DFT results

| Crystal | Space group | System | expt. | Theory | Result |
|---|---|---|---|---|---|
| tetragonal LaAlSiH | P4/nmm, No. 129 | - | - | r²SCAN | mass per unit volume 4.60 g cm⁻³; decomposition energy ΔE$_d$ (compound minus competing phases) 30 meV/atom; atomization energy per atom 4.21 eV/atom; density of states at the Fermi energy 0.35 per eV per atom |
| 2H-WS2 | P63/mmc | gap: HSE06, wavelength: 589, thickness: 500 | refractive index 3.75 (at 1550 nm, in the basal plane, spectroscopic ellipsometry), size of the birefringence 1.31 (roughly, optically negative, for light of 1,550 nm, by spectroscopic ellipsometry, on exfoliated multilayer flakes) | r2SCAN+D4 with independent particles and HSE06's gap, at long wavelengths | long-wavelength refractive index (IPA) 3.28; Δn(ω→0) in the IPA 0.719 |
| orthorhombic BOF | Cmc2$_1$, No. 36 | - | - | HSE06+D3 | net spin moment 0.00 μ_B/atom |
| orthorhombic Ag$_2$CuF$_4$ | Cmce, No. 64 | double counting: following, kelvin: 600 | - | PBEsol+DMFT at 600 K | percentage of magnetic-ion-derived states at the poorer edge of the DMFT gap E$_g$, reported as 0 if E$_g$ is zero or set by a wide band 0.0 % |
| monoclinic NaCr$_2$O$_4$ | C2/m, No. 12 | - | - | r²SCAN | maximum on-site magnetic moment 2.25 μB; net magnetization 0.81 T; energy change from FM to the most stable non-FM ordering 4 meV per magnetic atom |
| orthorhombic Co$_3$B | Pnma, No. 62 | - | volume 9.54 Å³/atom (diffraction) | r²SCAN | volume 9.2 A^3/atom |
| CoSn2 | I4/mcm | - | volume 18.42 Å³/atom (diffraction) | r²SCAN | volume 18.0 A^3/atom |
| LaOsO4 | Cmc21 | - | - | r²SCAN | net spin moment 0.00 μ_B/atom |
| orthorhombic IrF$_4$ | Fdd2, No. 43 | - | - | PBE | net spin moment 0.20 μ_B/atom |
| tetragonal Ba$_2$CaF$_6$ | I4/mmm, No. 139 | - | - | r2SCAN0 | net spin moment 0.00 μ_B/atom |
| NaLiTe | Pnma | - | - | PBE | formation energy from the elements -1.00 eV/atom |
| Na7Cu4As4 | Pm | - | - | r²SCAN | volume 21.8 A^3/atom |